Yb2O2Se (P-3m1): theory against experiment

Lattice constant a: measured: 3.754 Å (single crystal, 100 K, single-crystal X-ray diffraction) | calculated: PBEsol 3.713 Å; HSE06 3.732 Å
Volume: measured: 16.41 Å³/atom (diffraction) | calculated: GAM 16.87 Å³/atom; PBEsol 15.86 Å³/atom; HSE06 16.09 Å³/atom; LAK 16.62 Å³/atom; r2SCAN 16.63 Å³/atom
Lattice constant c: measured: 6.697 Å (hexagonal La2O3 type); 6.675 Å (single crystal, 100 K, single-crystal X-ray diffraction) | calculated: HSE06 6.669 Å